Sr$_7$CaRu$_4$Ga$_4$ in R3m, rhombohedral by SOGGA11 -> DOS within ~0.4 eV of E$_F$ 0.690 states/eV per atom
BaPtAl$_6$ in P4/mmm, tetragonal, neutral Ba vacancy, 32-atom supercell by MS1 -> DOS within ~0.4 eV of E$_F$ 0.322 states/eV per atom
Cr3Si-type Mo$_3$Pt by r²SCAN -> DOS within ~0.4 eV of E$_F$ 0.973 states/eV per atom
SrPtAl$_2$ in R$\bar{3}$m, rhombohedral by HISS -> DOS within ~0.4 eV of E$_F$ 0.538 states/eV per atom
MgZrRhZn in F-43m by TASK -> DOS within ~0.4 eV of E$_F$ 0.558 states/eV per atom
RuMn$_3$S$_6$ in R$\bar{3}$, rhombohedral, neutral H at an interstitial site, 30-atom supercell by GGA-PBEsol (remark: not the ground state) -> DOS within ~0.4 eV of E$_F$ 0.556 states/eV per atom, near-E$_F$ spin polarization -18.79 %, total magnetic moment per cell 20.62 μ_B, max. atomic spin moment m$_s$ 2.317 μ_B
Mn$_3$Cr$_2$Fe$_3$Co$_3$Si$_5$ in R3m, rhombohedral by r²SCAN (remark: doubtful) -> DOS within ~0.4 eV of E$_F$ 0.399 states/eV per atom, near-E$_F$ spin polarization 74.54 %, max. atomic spin moment m$_s$ 2.937 μ_B, mixing energy relative to Mn$_3$Cr$_5$Fe$_3$Si$_5$ and Mn$_3$Fe$_3$Co$_5$Si$_5$ in the R3m structure 7.859 meV/atom
Nb$_2$B$_3$ in C2/c, monoclinic, substitutional Ti impurity at the Nb site (12-fold site), 1 of 20 replaced by r²SCAN -> DOS within ~0.4 eV of E$_F$ 0.273 states/eV per atom
Pt4InP in P4/mmm, neutral P-on-In antisite, 24-atom cell by r²SCAN -> DOS within ~0.4 eV of E$_F$ 0.328 states/eV per atom
Os$_3$As$_2$ in P$\bar{3}$m1, trigonal by HSE -> DOS within ~0.4 eV of E$_F$ 0.554 states/eV per atom
TiPd$_6$In in P4/mmm, tetragonal, neutral Pd vacancy (next to 2 In, 8 Pd and 2 Ti), 32-atom supercell by r2SCAN+D3(BJ)-ATM -> DOS within ~0.4 eV of E$_F$ 0.406 states/eV per atom
RuPt$_2$NiAl$_4$ in I4/mmm, tetragonal, neutral Ru-on-Al antisite, 32-atom supercell by HSE -> DOS within ~0.4 eV of E$_F$ 0.236 states/eV per atom
Mn$_6$Co$_6$WGe$_5$ in P$\bar{6}$2m, hexagonal, intermediate pair configuration by r²SCAN -> DOS within ~0.4 eV of E$_F$ 0.696 states/eV per atom, near-E$_F$ spin polarization -16.73 %, max. atomic spin moment m$_s$ 3.273 μ_B
CrGaAl$_2$ in I4/mmm, tetragonal, substitutional Fe impurity at the Cr site, 1 of 8 replaced by HSE -> DOS within ~0.4 eV of E$_F$ 0.231 states/eV per atom, near-E$_F$ spin polarization -4.66 %, total magnetic moment per cell 0.201 μ_B, max. atomic spin moment m$_s$ 3.461 μ_B
WRh$_3$ in P6$_3$/mmc, hexagonal, substitutional Cr impurity at the Rh site, 1 of 18 replaced by r2SCAN+rVV10 -> DOS within ~0.4 eV of E$_F$ 0.633 states/eV per atom
HfTiS$_2$Se$_2$ in C2/m, monoclinic, neutral Ti-on-Hf antisite, 36-atom supercell by rVV10 -> DOS within ~0.4 eV of E$_F$ 0.254 states/eV per atom
Co2B in I4/mcm by GGA-PBEsol -> DOS within ~0.4 eV of E$_F$ 1.057 states/eV per atom, near-E$_F$ spin polarization -47.67 %, max. atomic spin moment m$_s$ 0.962 μ_B; vs measured: ordered moment = 0.8 μB (tetragonal CuAl2-type, for Co)
TiAl$_5$ in C2/m, monoclinic, substitutional Ge impurity at the Al site (site 1 of 3), 1 of 30 replaced by r²SCAN -> DOS within ~0.4 eV of E$_F$ 0.576 states/eV per atom
Sc$_6$PtSe$_2$ in P$\bar{6}$2m, hexagonal, neutral Sc vacancy (11-fold site), 27-atom supercell by HSE -> DOS within ~0.4 eV of E$_F$ 0.685 states/eV per atom
TiFe4Zn in F-43m, Ga substituting for Zn, 1 in 4 by GGA-PBEsol (remark: doubtful) -> DOS within ~0.4 eV of E$_F$ 0.769 states/eV per atom, near-E$_F$ spin polarization 1.71 %, total magnetic moment per cell 21.98 μ_B, max. atomic spin moment m$_s$ 1.588 μ_B
Sc$_6$PtCu$_5$ in Cmmm, orthorhombic, neutral Pt-on-Cu antisite (site 1 of 3), 36-atom supercell by r²SCAN -> DOS within ~0.4 eV of E$_F$ 0.642 states/eV per atom
Sr$_3$CaZn$_4$ in P4/mmm, tetragonal, substitutional W impurity at the Ca site, 1 of 4 replaced by r²SCAN -> DOS within ~0.4 eV of E$_F$ 0.678 states/eV per atom
LaRhSi in P2$_1$3, cubic, substitutional Sn impurity at the Si site, 1 of 8 replaced by AM05 -> DOS within ~0.4 eV of E$_F$ 0.489 states/eV per atom
ScNi$_4$Ga in F$\bar{4}$3m, cubic, substitutional Co impurity at the Ni site, 1 of 16 replaced by GGA-PBEsol -> DOS within ~0.4 eV of E$_F$ 0.800 states/eV per atom
TiMn$_2$Pt in P4/mmm, tetragonal by r2SCAN+rVV10 -> DOS within ~0.4 eV of E$_F$ 0.910 states/eV per atom, max. atomic spin moment m$_s$ 3.774 μ_B
V$_8$Zn in I4/mmm, tetragonal by GGA-PBEsol -> DOS within ~0.4 eV of E$_F$ 1.235 states/eV per atom
Zr$_5$In$_3$ in P6$_3$/mcm, hexagonal, neutral interstitial Zr, 32-atom supercell by GGA-PBEsol -> DOS within ~0.4 eV of E$_F$ 0.987 states/eV per atom
TaFe$_4$Zn in F$\bar{4}$3m, cubic, neutral N at an interstitial site, 24-atom supercell by r²SCAN -> DOS within ~0.4 eV of E$_F$ 0.615 states/eV per atom, near-E$_F$ spin polarization -7.40 %, total magnetic moment per cell 28.45 μ_B, max. atomic spin moment m$_s$ 2.419 μ_B
HfWRuC in P$\bar{6}$m2, hexagonal, substitutional Re impurity at the W site, 1 of 8 replaced by HSE12s -> DOS within ~0.4 eV of E$_F$ 0.424 states/eV per atom
IrB in Cmcm, orthorhombic, substitutional Co impurity at the Ir site, 1 of 16 replaced by r²SCAN -> DOS within ~0.4 eV of E$_F$ 0.139 states/eV per atom
Nb$_2$Te in P4/nmm, tetragonal by rVV10 -> DOS within ~0.4 eV of E$_F$ 0.720 states/eV per atom
CeRh3B2 in P6/mmm, neutral Ce vacancy, 36-atom cell by OFR2 -> DOS within ~0.4 eV of E$_F$ 0.707 states/eV per atom, near-E$_F$ spin polarization 36.34 %, total magnetic moment per cell 3.256 μ_B, max. atomic spin moment m$_s$ 0.664 μ_B